## Cs3Nb2AsSe11 (Cc, monoclinic)
DFT-PBE results
lattice constant a: 15.591 Å
lattice constant b: 14.461 Å
lattice constant c: 10.457 Å
cell angle β: 96.53 degrees

## Sc5Sn3 (P63/mcm)
HSE06+D3 results
lattice constant a: 8.280 Å
lattice constant c: 5.944 Å
experimental value: a = 8.35, c = 6.055 Å (diffraction)

## NaInSe2 (R-3m, rhombohedral)
DFT-PBEsol results
lattice constant a: 3.971 Å
lattice constant c: 20.916 Å
experimental value: a = 3.972, c = 20.89 Å (CsCl2I type)

## rock-salt ZrN (Fm-3m)
DFT-PBE results
lattice constant a: 4.595 Å
experimental value: a = 4.62 Å (NaCl type (B1))

## YNiSb (F-43m, cubic)
HSEsol results
lattice constant a: 6.256 Å
experimental value: a = 6.312 Å (diffraction)

## β-K2SO4-type Tl2SeO4
optB88-vdW results
lattice constant a: 7.967 Å
lattice constant b: 6.062 Å
lattice constant c: 10.962 Å
experimental value: a = 7.927, b = 6.086, c = 10.934 Å (291 K, diffraction, on the paper's own axes)

## MgAl2O4 spinel (Fd-3m)
DFT-HSE06 results
lattice constant a: 8.077 Å
experimental value: a = 8.08 Å (fcc, 298 K)

## Ti2GaN MAX phase
MS2 results
lattice constant a: 2.987 Å
lattice constant c: 13.247 Å
experimental value: a = 3, c = 13.3 Å

## CuSO4 (Pnma)
PBE+D3 results
lattice constant a: 8.429 Å
lattice constant b: 6.710 Å
lattice constant c: 4.939 Å
experimental value: a = 8.396, b = 6.676, c = 4.827 Å (100 K, diffraction, on the paper's own axes)

## tephroite (Mn2SiO4)
PBE0 results
lattice constant a: 10.602 Å
lattice constant b: 6.262 Å
lattice constant c: 4.893 Å
experimental value: a = 10.601 Å (polycrystal, X-ray diffraction, on the paper's own axes)

## K3Cr2P3S12 (P21/c, monoclinic)
DFT-PBE results
remark: it relaxed far from the starting structure
lattice constant a: 10.048 Å
lattice constant b: 12.858 Å
lattice constant c: 19.585 Å
cell angle β: 113.54 degrees

## rock-salt LaSe
AM05 results
lattice constant a: 6.025 Å
experimental value: a = 6.06 Å (rock-salt)

## Ca2CuO3 (Immm, orthorhombic)
r2SCAN+D4 results
lattice constant a: 3.234 Å
lattice constant b: 3.766 Å
lattice constant c: 12.118 Å
experimental value: a = 3.259, b = 3.779, c = 12.239 Å (diffraction, on the paper's own axes)

## PdSe (P42/mbc, tetragonal)
rVV10 results
lattice constant a: 11.900 Å
lattice constant c: 7.168 Å
experimental value: a = 11.565, c = 6.998 Å (153 K, diffraction)

## GdRh2 (Fd-3m, cubic)
vdW-DF2 results
lattice constant a: 7.784 Å
experimental value: a = 7.47 Å (MgCu2 type, Rh-rich sample)

## hexagonal close-packed Os
LAK results
lattice constant a: 2.757 Å
lattice constant c: 4.337 Å
experimental value: a = 2.734 Å (hexagonal, 298 K)

## zinc-blende GaN (F-43m)
DFT-r2SCAN results
lattice constant a: 4.498 Å
experimental value: a = 4.5 Å (cubic)

## LaRhO3 (Pnma)
rVV10 results
lattice constant a: 5.886 Å
lattice constant b: 7.979 Å
lattice constant c: 5.561 Å
experimental value: a = 3.94 Å (perovskite, only a listed, on the paper's own axes)

## Na2SO3 (P-3)
optB86b-vdW results
lattice constant a: 5.479 Å
lattice constant c: 6.074 Å
experimental value: a = 5.44, c = 6.13 Å (G3_2)

## Tl4Ta2S11 (P-1, triclinic)
rVV10 results
lattice constant a: 7.771 Å
lattice constant b: 8.940 Å
lattice constant c: 13.507 Å
cell angle α: 72.83 degrees
cell angle β: 88.73 degrees
cell angle γ: 86.41 degrees

## NaIn(TeO3)2 (Pbca, orthorhombic)
AM05 results
lattice constant a: 8.220 Å
lattice constant b: 13.695 Å
lattice constant c: 10.759 Å
experimental value: a = 8.265, b = 13.568, c = 10.673 Å (298 K, diffraction, on the paper's own axes)

## MnI2 (P-3m1)
BEEF-vdW results
lattice constant a: 4.215 Å
lattice constant c: 7.274 Å
experimental value: a = 4.146 Å (hexagonal)

## SiP2O7 (Pa-3, cubic)
MS2 results
lattice constant a: 7.647 Å
experimental value: a = 7.48 Å (K6_1 type)

## rock-salt HfC
AM05 results
lattice constant a: 4.606 Å
experimental value: a = 4.64 Å (powder, X-ray diffraction)